| compound | space group | system | method | remark | result | experimental value |
|---|---|---|---|---|---|---|
| AlMo3 | Pm-3m | - | EAM (force field) | - | Hill-averaged shear modulus GH 36.35 GPa; Young's modulus (Voigt–Reuss–Hill average) 99.32 GPa; elastic tensor component C11 152.9 GPa; elastic tensor component C12 109.2 GPa; elastic tensor component C44 51.14 GPa; Poisson's ratio (Voigt–Reuss–Hill average) 0.366 | - |
| half-Heusler HfPdSn | F-43m | - | DFT (PBEsol) | - | B0 138 GPa | - |
| PtCuIrRu | P4mm | - | DFT (PBEsol) | - | (ρλ)_ab 6.671 10⁻¹⁶ Ω m²; bulk resistivity × MFP, c direction 11.95 10⁻¹⁶ Ω m²; Poisson's ratio (Voigt–Reuss–Hill average) 0.275; longitudinal acoustic velocity (polycrystalline average) 5.306 km/s; vt (polycrystal) 2.958 km/s; θD^el 411.8 K | - |
| Zn2SSe | P-4m2 | +4.5% (001) biaxial strain, out-of-plane dimension fixed | DFT (PBEsol) | doubtful | εs 11 | - |
| Zr2Ni | I4/mcm | - | DFT (r2SCAN) | - | phonon-limited basal-plane resistivity at room temperature 74.53 μΩ cm; ρph(300 K) along c 110.1 μΩ cm; e-ph coupling constant 0.747; electronic MFP λe (T = 300 K) 2.215 nm | - |
| Ca4SeO3 | Pm-3m | - | DFT (LDA) | doubtful: the cell and its end members may not have kept one structure | mixing energy relative to CaO and CaSe in the Fm-3m structure 406.6 meV per atom | - |
| TiVSi4 | F222 | using the HfTiSi4 cell parameters | DFT (PBE) | - | density of states within about 0.2 eV of the Fermi energy 0.388 states/eV per atom | - |
| rock-salt niobium monocarbide | Fm-3m | - | DFT (r2SCAN) | - | formation energy per atom -0.7 eV atom⁻¹ | formation enthalpy -140.6 kJ/mol (fcc, 298 K) |
| TiTaWAl5 | P4/mmm | - | DFT (LDA) | doubtful: it includes the strain energy of another functional's geometry | formation energy per atom -0.2 eV atom⁻¹ | - |
| magnesium germanium nitride | P3m1 | biaxial ε∥ = -3%, (0001) plane | PBE+D3 | - | energy relative to the unstrained structure 23.25 meV per atom; average of the two in-plane principal stresses (tension taken as positive) -10.61 GPa | - |
| α-titanium | - | biaxial ε∥ = -3.6%, (0001) plane | DFT (PBEsol) | doubtful | average electron speed at the Fermi level 2.487 10⁵ m/s | - |
| NbVCB | R3m | - | DFT (PBEsol) | without LO-TO splitting | highest optical phonon frequency at Γ 703 cm^-1 | - |
| macedonite (PTO) | - | biaxial ε∥ = +2%, (001) plane | DFT (PBEsol) | doubtful | c 4.054 Å; theoretical density 8.001 g/cm^3; strain perpendicular to the (001) plane -4.768 % | unstrained PbTiO3 (P4mm): density 7.9 g/cm³ (single crystal); unstrained PbTiO3 (tetragonal perovskite, P4mm): a = 3.902, c = 4.143 Å |
| AlCuNi | P3m1 | - | DFT (r2SCAN) | - | density of states within about 0.2 eV of the Fermi energy 0.508 states/eV per atom; average electron speed at the Fermi level 5.112 10⁵ m/s; Hill-averaged shear modulus GH 59.69 GPa; Young's modulus (Voigt–Reuss–Hill average) 158.4 GPa; elastic tensor component C11 239.0 GPa; elastic tensor component C12 108.3 GPa | - |
| B2 RuHf | - | - | DFT (LDA) | - | density of states within about 0.2 eV of the Fermi energy 0.227 states/eV per atom; average electron speed at the Fermi level 6.745 10⁵ m/s | - |
| rock-salt lithium bromide | Fm-3m | external pressure of 15 GPa | GW (G0W0 from PBE) | - | computed band gap 7.6 eV | LiBr (Fm-3m) at ambient pressure: band gap 7.9 eV |
| Li3Na3Sb2 | P-6m2 | - | DFT (PBEsol) | - | formation energy per atom -0.5 eV atom⁻¹ | - |
| magnesium phosphide | P-3m1 | - | GW (G0W0 from PBE) | - | computed band gap 1.8 eV | Mg3P2 (Ia-3): band gap 1.6 eV (approximate value) |
| zinc-blende InP | F-43m | -1% biaxial strain in the (111) plane | Vashishta (force field) | - | average volume per atom 25 Å^3/atom | unstrained InP (F-43m): volume 25.41 Å³/atom (diffraction) |
| antifluorite sodium selenide | - | - | DFT (PBEsol) | - | average volume per atom 26 Å^3/atom | volume 26.31 Å³/atom (diffraction) |
| InGaN2 | P-4m2 | -2.4% uniaxial strain along [001] | DFT (PBEsol) | - | mean transverse normal strain 0.973 % | - |
| dhcp La | P63/mmc | - | DFT (PBEsol) | - | average volume per atom 34 Å^3/atom | volume 37.42 Å³/atom (diffraction) |
| Ge2Si | I41/amd | biaxial ε∥ = +1%, (001) plane | Tersoff (force field) | - | average volume per atom 22 Å^3/atom | - |
| PbNa | P4/mmm | - | DFT (PBEsol) | - | average volume per atom 28 Å^3/atom | PbNa (I41/acd): volume 31.04 Å³/atom (diffraction) |
| fluorite-type strontium chloride | - | biaxial ε∥ = +0.5%, (110) plane | PBE+D3(BJ) | - | computed min. direct gap 5.509 eV | unstrained SrCl2 (Fm-3m): band gap 7.5 eV |
| AlInN2 | R-3m | - | revPBE | - | electron band mass 0.19 m_0 | - |
| NiZn3 | P4/mmm | - | PET-OMat-S (machine-learned potential) | - | formation energy per atom -0.1 eV atom⁻¹ | - |
| L12 MgAg3 | - | - | RPBE | doubtful | density of states within about 0.2 eV of the Fermi energy 0.284 states/eV per atom | - |
| zinc-blende mercuric selenide | - | - | DFT (PBEsol) | - | longitudinal acoustic velocity (polycrystalline average) 2.974 km/s; vt (polycrystal) 1.345 km/s; θD^el 146.9 K | Debye temperature 151 K (from elastic constants, 10 MHz pulse-echo elastic constants) |
| Al2GaP3 | I-4m2 | - | PET-OMat-S (machine-learned potential) | - | mean phonon thermal conductivity κph at a temperature of 300 K 40.74 W/m-K; lattice thermal conductivity perpendicular to the c axis at room temperature 46.12 W/m-K; average lattice thermal conductivity of the isotopically pure crystal at room temperature 41.62 W/m-K | - |
| Pb2BaAs2 | P-3m1 | - | PET-OMAD-S (machine-learned potential) | - | formation energy per atom -0.4 eV atom⁻¹ | - |
| beta-cristobalite silicon dioxide | I-42d | - | PBE0 | - | computed min. direct gap 8.375 eV | SiO2 (P42/mnm): optical gap 8.75 eV (single crystal, 290 K, optical absorption threshold) |